Computed values

According to PBEsol, AgMo (space group No. 65) (-1.6% biaxial strain in the (001) plane) has a lattice constant a of 3.661 Å, a lattice constant b of 3.684 Å, a lattice constant c of 4.575 Å, a density of 10.97 g/cm³, a mean distance to the nearest neighbour of 2.597 Å and a shortest distance from Ag to its first shell of neighbours of 2.597 Å.
At the LDA level, AlGaO6Sc2 (space group No. 187) shows an elastic constant C13 of 156.0 GPa, an elastic constant C33 of 315.9 GPa, an elastic constant C44 of 123.3 GPa, a Poisson's ratio (Hill average) of 0.301, a longitudinal speed of sound in a polycrystal of 8.790 km/s and a transverse speed of sound in a polycrystal of 4.692 km/s.
At the PBEsol level, MgSO (space group R3m) (+1.6% biaxial strain in the (0001) plane) shows an energy relative to the unstrained cell of 3.128 meV/atom and a mean in-plane stress, positive in tension of 2.267 GPa.
At the MACE-MPA-0+D3(BJ) (machine-learned potential) level, YAlN2 (space group P-4m2) shows a formation energy of -1.32 eV per atom.
According to PBEsol, GeN8Si4Sn (space group No. 6) (-2% biaxial strain in the (001) plane) has an electron effective mass of 0.47 electron masses.
At the MACE-MPA-0 (machine-learned potential) level, stannite-type Cu2S4SnZn shows a formation energy of -0.46 eV per atom. In experiments on Cu2S4SnZn (I-4), the formation enthalpy is -468 kJ/mol (at 298 K, by reaction calorimetry from simple sulphides).
At the PBEsol level, Ga2InPSb2 (space group No. 156) shows a density of 5.311 g/cm³, a mean distance to the nearest neighbour of 2.543 Å, a lattice constant a of 4.256 Å, a lattice constant c of 10.54 Å and a mean distance from the Sb site to its 4 nearest neighbours of 2.691 Å.
At the HSE06 level, Ge5Si7 (space group No. 156) shows a theoretical smallest direct gap of 1.133 eV.
At the PET-OMAD-S (machine-learned potential) level, Ga2In2NSb3 (space group No. 160) (remark: without LO-TO splitting) shows a highest zone-center phonon of 570 cm⁻¹.
According to LDA, GeMgO3 (space group No. 140) has a theoretical band gap of 2.08 eV. In experiments on GeMgO3 (Pbca), the optical gap is 5.68 eV (polycrystal, 295 K, diffuse reflectance).
According to r²SCAN, IrPtSi2 (space group No. 31) has a formation energy of -0.78 eV per atom.
According to LAK, CsPt2S3 (space group No. 166) has an electron effective mass of 0.53 electron masses.
At the TASK level, cubic O3PbTi (remark: doubtful) shows an electron effective mass of 0.78 electron masses.
According to PBE, Cl8FeLi6 (space group No. 225) has a largest spin moment on one atom of 3.409 μB.
At the PBE level, Ge3Sc2Se3Te3 (space group No. 12) (-0.8% uniaxial strain along [001]) shows a longest distance from Sc to its first shell of neighbours of 3.030 Å and a mean transverse strain of 0.230 %.
At the PBE level, Co5NiRu (space group No. 8) (+2.4% uniaxial strain along [010], other dimensions held) shows a mean distance to the nearest neighbour of 2.502 Å, a shortest distance from Ni to its first shell of neighbours of 2.497 Å and a longest distance from Ni to its first shell of neighbours of 2.589 Å.